Calculations on CoAuIn [P3m1] with HSEsol yield a magnetization M of 0.61 μ_B/atom.

Calculations on AlIn3O6 [Imm2] with r2SCAN (remark: doubtful) yield a hole effective mass (harmonic mean over directions) of 3.077 m₀.

With MS1, we obtain for an InSb-IV(110) slab [Cmcm] (8.7 Å film) (remark: doubtful: it includes the strain energy of another functional's geometry) a surface energy σ of 0.53 J m⁻².

With PBEsol, we obtain for the Zn<sub>Fe</sub> defect in AlFe<sub>2</sub>Ge [Fm-3m] (1 in 16) (remark: doubtful) a cell spin magnetic moment of 0.000 μ_B.

Calculations on a neutral Li interstitial in B5PAs3Sb [R3m] (40-atom cell, from the pure elements) with PET-OMat-S (machine-learned potential) yield an energy of formation of 0.60 eV.

Calculations on an AlCo<sub>3</sub>Mn<sub>2</sub>(010) slab [Cmmm] (17.8 Å film) with r2SCAN yield a workfunction of 4.65 eV.

Calculations on a Heusler Ag<sub>2</sub>InY(110) slab (9.7 Å film) with HISS yield a workfunction of 3.91 eV.

Calculations on a C<sub>2</sub>TiZr<sub>2</sub>(010) slab [C2/m] (4.7 Å film) with PBEsol yield a workfunction of 3.58 eV.

With WC, we obtain for Al<sub>2</sub>GaN<sub>2</sub>P [P1] (remark: doubtful: the k-points may have missed a band edge, or a crossing of bands) a calculated electronic gap between occupied and empty levels of 0.064 eV.

With r2SCAN, we obtain for C<sub>2</sub>Ge<sub>8</sub>PbSi<sub>8</sub>Sn [P1] a Voigt–Reuss–Hill shear modulus of 57.60 GPa, a Hill-averaged Young's modulus of 140.9 GPa, a highest phonon frequency at q = 0 for the cell used in the calculation of 706.1 cm-1, a mixing enthalpy with respect to Cm SnSi<sub>4</sub>Ge<sub>4</sub>C and Cm PbSi<sub>4</sub>Ge<sub>4</sub>C of 0.414 meV/atom, a ν (Hill average) of 0.223 and a longitudinal wave speed c<sub>L</sub> in a polycrystal of 5.822 km/s.

Calculations on Ni substituting for Te in TeO2 [P212121] (12.5% Ni) with GW (G0W0 from HSE06) yield a calculated widest DOS gap near the Fermi level E<sub>F</sub> of 3.933 eV and a calculated electronic gap between occupied and empty levels of 3.933 eV. When undoped TeO2 (P43212) is measured, the band gap is 3.69 eV (powder, 295 K, diffuse reflectance).

Calculations on La substituting for Y in Y6MoO12 [R-3] (1 in 12) with HSE06 yield a substitution energy E<sub>sub</sub> of 0.66 eV.

Calculations on the Sb<sub>Te</sub> defect in HfSTe [P-3m1] (1 in 8) with HSE06+D3(BJ) (remark: doubtful) yield a substitution energy E<sub>sub</sub> of 1.53 eV.

With PBEsol, we obtain for Cs2LiAgBr2Cl2 [Pmm2] (remark: doubtful: the cell and its end members may not have kept one structure) a mixing enthalpy with respect to P4mm Cs<sub>2</sub>LiAgBr<sub>4</sub> and P4mm Cs<sub>2</sub>LiAgCl<sub>4</sub> of 9.971 meV/atom.

Calculations on Mo<sub>2</sub>RhTa<sub>3</sub> [P4/mmm] with r2SCAN yield a unit cell dimension a of 3.219 angstrom, a length of lattice vector c of 9.541 angstrom, a crystal density of 14.06 g/cm3, an average nearest-neighbour interatomic distance of 2.756 angstrom and a shortest interatomic distance d<sub>min</sub> of 2.735 angstrom.

Calculations on Ge<sub>7</sub>Nb<sub>10</sub> [P-31m] with r2SCAN yield a unit cell dimension a of 7.807 angstrom, a length of lattice vector c of 5.390 angstrom, a crystal density of 8.390 g/cm3, an average nearest-neighbour interatomic distance of 2.624 angstrom and a shortest interatomic distance d<sub>min</sub> of 2.520 angstrom.

With PBEsol, we obtain for IrSi<sub>2</sub>Ti<sub>2</sub> [C2/m] a V/N of 14.7 Å3/atom.

Calculations on CdS<sub>3</sub>Zn<sub>2</sub> [Cmc2<sub>1</sub>] with SevenNet-0 (machine-learned potential) yield a V/N of 22.0 Å3/atom.

With r2SCAN+rVV10, we obtain for AgCo<sub>2</sub>Cu<sub>3</sub> [P3m1] an E<sub>form</sub> of 0.15 eV per atom.

With MACE-MPA-0 (machine-learned potential), we obtain for the V<sub>Mo</sub><sup>×</sup> defect (site 1 of 2) in a sheet of MoReS<sub>4</sub> (36-atom cell, from the pure elements) an energy of formation of 4.99 eV.

Calculations on an Au<sub>5</sub>Cu(100) slab [Cmmm] (9.8 Å film) with HSE06 yield a calculated band gap of 0.00 eV.

With HISS, we obtain for the Sn<sub>In</sub> defect (site 1 of 4) in CaIn<sub>9</sub>Y<sub>2</sub> [P4/mmm] (1 in 18) a DOS within ~0.4 eV of E<sub>F</sub> of 0.393 states/eV per atom.

With PBEsol, we obtain for V8N [P42/mnm] a V/N of 12.1 Å3/atom.

With r2SCAN, we obtain for the P<sub>Te</sub> defect (site 1 of 3) in Pd<sub>3</sub>Te<sub>8</sub>V [C2/m] (1 in 24) (remark: not the ground state) a unit cell dimension a of 10.99 angstrom, a unit-cell edge length b of 8.034 angstrom, a length of lattice vector c of 8.830 angstrom, a ⟨d⟩ from the doped site to its 3 NNs of 2.394 angstrom and a per-atom volume change ΔV/V<sub>0</sub> of -0.996 %.